HISS predicts that Tl3PS4 (Pnma) (on the r2SCAN+rVV10 structure) has a calculated minimum direct band gap of 2.85 eV. In experiments on Tl3PS4 (Pnma), the band gap is 2.0 eV (from S K emission and absorption edges, error 0.2 eV, X-ray emission and absorption).

B3LYP predicts that eta-TiNi3 has a length of lattice vector a of 5.100 Å and a unit-cell parameter c of 8.349 Å. In experiments on it, a = 5.101, c = 8.307 Å (D0_24).

r2SCAN+rVV10 predicts that Ba5Nb4O15 (P-3m1, #164) has an atomic volume of 14.2 Å³ per atom. Experimentally, Ba5Nb4O15 (P-3m1) has a volume of 14.28 Å³/atom (298 K, diffraction).

PBE+D3 predicts that delta′-LiAl3 (Pm-3m, #221) has a length of lattice vector a of 3.963 Å. In experiments on LiAl3 (Pm-3m), a = 4.01 Å (δ' (L12)).

BLYP gives C14 HfAl2 an atomic volume of 17.8 Å³ per atom.

HSEsol gives hexagonal YAlO3 (P63/mmc) a calculated E_gap of 5.38 eV.

AM05 predicts that HgIn2Se4 (I-4, #82) has an atomic volume of 29.1 Å³ per atom. In the lab, it shows a volume of 28.00 Å³/atom (diffraction).

revPBE+D3 gives α-Ti3AlC2 a formation energy from the elements of -0.81 eV/atom.

AM05 gives CsGeI3 (R3m) an atomic volume of 43.5 Å³ per atom. In experiments on it, the volume is 42.79 Å³/atom (293 K, diffraction).

B3LYP predicts that HoCoO3 (Pnma, #62) (on the r2SCAN+U structure) (remark: 4f levels left out) has a calculated minimum direct band gap of 3.38 eV.

PBE gives Na3Li(SO4)2·6H2O (R3c) a length of lattice vector a of 8.544 Å and a unit-cell parameter c of 30.696 Å. When it is measured, a = 8.44, c = 30.19 Å.

rev-vdW-DF2 gives akimotoite (MgSiO3) (R-3, #148) an isotropic shear modulus of 124 GPa, an isotropic Young's modulus of 307 GPa, a Poisson's ratio (polycrystalline average) of 0.240, an elastic stiffness coefficient c11 of 430 GPa, an elastic stiffness coefficient c12 of 142 GPa and an elastic stiffness coefficient c13 of 75.2 GPa. Experimentally, it has a shear modulus of 130 GPa (Brillouin scattering), a Poisson's ratio of 0.24 (akimotoite), a C11 of 472 GPa (ilmenite, single crystal), a C12 of 168 GPa (ilmenite structure, 298 K) and a C13 of 70 GPa (ilmenite, single crystal). Experimentally, MgSiO3 (phase not stated) has a Young's modulus of 90 GPa (ceramic).

vdW-DF2 predicts that defect chalcopyrite HgGa2Se4 has an atomic volume of 29.4 Å³ per atom.

vdW-DF-cx predicts that zinc-blende HgTe has a bulk modulus of 40 GPa. As measured, HgTe (F-43m) has a bulk modulus of 42.3 GPa.

vdW-DF2 predicts that chalcopyrite LiInTe2 (I-42d, #122) has a formation energy from the elements of -0.69 eV/atom.

HSEsol predicts that K4Nb6O17 (Pna21, #33) has an atomic volume of 15.2 Å³ per atom. Measurements on K4Nb6O17 (Pna21) find a volume of 15.55 Å³/atom (diffraction).